Compound & Space group & Theory & Remark & Result & measured \\
\hline
α-tin monoselenide & Pnma & LAK & - & lattice constant a 12.287 Å; lattice constant b 4.160 Å; lattice constant c 5.024 Å & a = 11.48 Å (orthorhombic Pnma, Pnma setting, powder X-ray diffraction, on the paper's own axes) \\
defect chalcopyrite zinc gallium selenide & - & PBE+D3 & - & lattice constant a 5.519 Å; lattice constant c 10.897 Å & a = 5.496, c = 10.99 Å (defect chalcopyrite, 298 K, structure uncertain) \\
Ag (elemental silver) & Fm$\bar{3}$m & r2SCAN0 & - & lattice constant a 4.117 Å & a = 4.08 Å \\
BaV$_{2}$O$_{6}$·H$_{2}$O & P2$_{1}$2$_{1}$2$_{1}$ & r²SCAN & - & lattice constant a 7.390 Å; lattice constant b 8.996 Å; lattice constant c 9.797 Å & - \\
MgTe$_{2}$O$_{5}$ & Pbcn & RPBE & - & lattice constant a 7.509 Å; lattice constant b 11.035 Å; lattice constant c 6.186 Å & a = 7.239, b = 10.658, c = 5.988 Å (295 K, diffraction, on the paper's own axes) \\
lillianite Pb$_{3}$Bi$_{2}$S$_{6}$ & - & HSE & it relaxed far from the starting structure & lattice constant a 4.103 Å; lattice constant b 13.523 Å; lattice constant c 20.768 Å & a = 4.09, b = 13.58, c = 20.51 Å (diffraction, on the paper's own axes) \\
PrNi & Cmcm & DFT-LDA & - & lattice constant a 3.776 Å; lattice constant b 10.383 Å; lattice constant c 4.204 Å & a = 3.831, b = 10.543, c = 4.369 Å (diffraction, on the paper's own axes) \\
C14 HfAl2 & P63/mmc & optB86b-vdW & - & lattice constant a 5.230 Å; lattice constant c 8.663 Å & a = 5.23, c = 8.651 Å (Zn2Mg type) \\
Li$_{2}$In$_{2}$SiS$_{6}$ & Cc & r2SCAN+rVV10 & - & lattice constant a 12.096 Å; lattice constant b 6.995 Å; lattice constant c 12.076 Å; cell angle β 110.23 degrees & a = 12.074, b = 7.022, c = 12.08 Å (single crystal, 296 K, single-crystal diffraction, on the paper's own axes) \\
TlAgTe2 & I-4m2 & revPBE & - & lattice constant a 3.626 Å; lattice constant c 19.167 Å & a = 3.92, c = 15.22 Å (298 K) \\
rock-salt NaCl & Fm$\bar{3}$m & optB88-vdW & - & lattice constant a 5.609 Å & a = 5.64 Å (298 K) \\
IrO$_{2}$ (iridium dioxide) & P4$_{2}$/mnm & revPBE+D3 & - & lattice constant a 4.503 Å; lattice constant c 3.173 Å & a = 4.49, c = 3.14 Å (rutile) \\